Simulation summary

Compound & Space group & measured & Theory & Remark & Result \\
\hline
HfFe$_{2}$Al & Fm$\bar{3}$m, #225 & - & PBEsol+DMFT & - & max. long-lived d moment (PM state) 0.440 μB; largest equal-time local magnetic moment of any d shell 1.715 μB; quasiparticle mass enhancement 1.538 \\
CdMnSn & P4/nmm, #129 & - & HSE & not the ground state & theoretical energy band gap 0.00 eV \\
copper(II) carbodiimide & R$\bar{3}$m, #166 & CuCN2 (Cmcm): volume = 10.86 Å³/atom (diffraction) & GGA-PBEsol & - & atomic volume 9.9 Å3/atom \\
Ca$_{2}$OF$_{2}$ & P$\bar{3}$m1, #164 & - & GGA-PBEsol & - & m$_{e}$* 0.47 m0 \\